{"formula": "Ba4As2O", "sg": "I4mm", "case": "(100) surface, 10.1 Å film", "xc": "HSE06", "remark": "doubtful: it includes the strain energy of another functional's geometry", "surface energy per unit area [J m⁻²]": 0.44}
{"formula": "Ca₃Ga₂Ge₂", "sg": "Immm", "case": "(010) surface, 8.9 Å film", "xc": "r2SCAN", "density of states within about 0.2 eV of the Fermi energy [states/eV per atom]": 0.457}
{"formula": "Au₄LaMg₂Zn", "sg": "R3̄m", "xc": "HSE06", "density of states within about 0.2 eV of the Fermi energy [states/eV per atom]": 0.415}
{"formula": "AgInSrZn₂", "sg": "Imm2", "case": "(100) surface, 8.7 Å film", "xc": "PBEsol", "E_vac − EF [eV]": 3.44}
{"formula": "zircon-type scandium orthovanadate", "case": "(110) surface, 4.8 Å film", "xc": "HISS", "theoretical band-gap energy [eV]": 5.14, "experiment": "bulk ScVO4 (I41/amd): optical gap 3.49 eV (77 K, lowest band of the luminescence excitation spectrum)"}
{"formula": "Te₄Ti₅", "sg": "I4/m", "case": "(101) surface, 6.9 Å film", "xc": "HSE06", "theoretical band-gap energy [eV]": 0.00}
{"formula": "Ga8Te3Se4S", "sg": "P1", "case": "Bi substituting for Se (site 3 of 4), 1 in 8", "xc": "rVV10", "remark": "doubtful", "net μ_spin per cell [μ_B]": 0.394, "largest single-site spin moment (m_max) [μ_B]": 0.092}
{"formula": "Heusler AlNi₂Ta", "xc": "HSE06", "density of states within about 0.2 eV of the Fermi energy [states/eV per atom]": 0.363, "average Fermi velocity [10⁵ m/s]": 5.316}
{"formula": "corundum-type divanadium trioxide", "case": "Sn_V center, 1 in 16", "xc": "PBEsol", "remark": "doubtful: the cells may be in different spin or electronic states, so their differences needn't come from the stated change", "substitution energy E_sub [eV]": 3.95}
{"formula": "C₈Si₇W", "sg": "Pm", "case": "Ge_C center (site 2 of 8), 1 in 16", "xc": "HSE06", "remark": "doubtful: it includes the strain energy of another functional's geometry", "substitution energy E_sub [eV]": 4.35}
{"formula": "IrNb₃Pt₂", "sg": "P4/mmm", "xc": "PBEsol", "elastic constant C33 [GPa]": 468.4, "elastic constant C44 [GPa]": 160.1, "polycrystalline Poisson's ratio ν (Hill average)": 0.291, "longitudinal sound speed in the polycrystalline material [km/s]": 5.360, "polycrystalline shear wave velocity [km/s]": 2.911, "Debye temperature ΘD from the average sound velocity [K]": 385.8}
{"formula": "VSn2PtSe8", "sg": "P2/m", "xc": "r²SCAN+D3(BJ)", "unit-cell edge length a [angstrom]": 5.686, "unit cell dimension b [angstrom]": 3.735, "unit-cell edge length c [angstrom]": 13.15}